DFT results

Measurements on unstrained InN (P63mc) find a volume of 15.39 Å³/atom (diffraction). At the vdW-DF3-opt1 level, zinc-blende indium(III) nitride (-2.4% biaxial strain in the (001) plane) shows a volume of 15 Å³/atom.

Experiment gives unstrained Li3NbO4 (C2/m) a volume of 9.39 Å³/atom (20 K, diffraction). According to vdW-DF2, lithium orthoniobate (space group I4/mmm) (-1.5% biaxial strain in the (110) plane) has a volume of 9 Å³/atom.

Measurements on Al2Se3 (phase not stated) find a formation enthalpy of -135 kcal/mol (298 K). According to r²SCAN+SOC, aluminium selenide (space group I41md) has a formation energy of -1.0 eV/atom.

At the MACE-MPA-0 (machine-learned potential) level, Zr6Nb (space group R-3) shows a volume of 23 Å³/atom.

At the HSE06 level, CoPtGe (space group F-43m) (remark: doubtful: a missing or small moment may come from starting with too little spin, or none) shows a lowest optical phonon at the zone centre (negative if imaginary) of 217.8 cm⁻¹.

At the PBEsol level, double perovskite Ba2ScNbO6 (remark: without LO-TO splitting) shows a highest zone-center phonon frequency of 789 cm-1.

At the optPBE-vdW level, SnH4 (space group C2/c) shows a volume of 17 Å³/atom.

At the PBEsol level, magnesium cyanamide (space group R-3m) (remark: doubtful: two programs disagree under PBEsol) shows a mean lattice thermal conductivity at 300 K of 22.66 W/(m K), a lattice thermal conductivity across the c axis at 300 K of 21.50 W/(m K), a lattice thermal conductivity along the c axis at 300 K of 24.99 W/(m K) and a mean lattice thermal conductivity at 300 K with a single isotope of each element of 23.34 W/(m K).